DFT results

At the DFT-LDA level, Ta2Si in P-3m1 (-2% biaxial strain in the (10-10) plane) shows a calculated E<sub>g</sub> of 0.0 eV. In experiments on unstrained Ta2Si (I4/mcm), the band gap is 0 eV (metallic, no gap). According to HSE, Ti<sub>4</sub>Ru<sub>3</sub>In in P4/mmm has a calculated E<sub>g</sub> of 0.0 eV. At the HSE level, CsCu<sub>4</sub>S<sub>3</sub> in P4/mmm shows a calculated E<sub>g</sub> of 0.0 eV. According to HISS, PoCl in C2/m ((001) biaxial strain, ε<sub>∥</sub> = +2.25%, ε<sub>⊥</sub> = 0) has a calculated E<sub>g</sub> of 1.2 eV. At the DSH level, ordered Ti<sub>2</sub>Ni<sub>2</sub>InSb<sub>0.5</sub>As<sub>0.5</sub> in I-4 shows a calculated E<sub>g</sub> of 0.2 eV. According to rMS-RPBEl, Co<sub>5</sub>As in Cmmm has a calculated E<sub>g</sub> of 0.0 eV. According to GGA-PBEsol, Ga<sub>3</sub>Al<sub>3</sub>P<sub>5</sub>As in P3m1 has a calculated E<sub>g</sub> of 1.2 eV. At the mBJ level, 27R-silicon carbide in R3m (-1.5% uniaxial strain parallel to [1-100]) shows a calculated E<sub>g</sub> of 2.8 eV. Measurements on unstrained SiC (2H, P63mc) find a band gap of 3.33 eV (indirect). At the HSE03 level, ZrTi2SSe5 in Cm shows a calculated E<sub>g</sub> of 0.3 eV. At the DD-RSH-CAM level, La<sub>2</sub>Se<sub>2</sub>HF in P-6m2 shows a calculated E<sub>g</sub> of 3.0 eV. At the DSH level, ordered Ga<sub>0.25</sub>Al<sub>0.75</sub>N in P3m1 (-0.75% uniaxial strain parallel to [0001]) shows a calculated E<sub>g</sub> of 5.5 eV. Experiment gives Ga0.25Al0.75N (alloy, P63mc) a band gap of 5.2 eV (film, doped, 295 K, photoluminescence). At the HSE level, ordered Ge<sub>0.5</sub>Sn<sub>0.5</sub>SSe in Pm (in the unit cell of HfSnS<sub>2</sub>Se<sub>2</sub>) shows a calculated E<sub>g</sub> of 1.2 eV.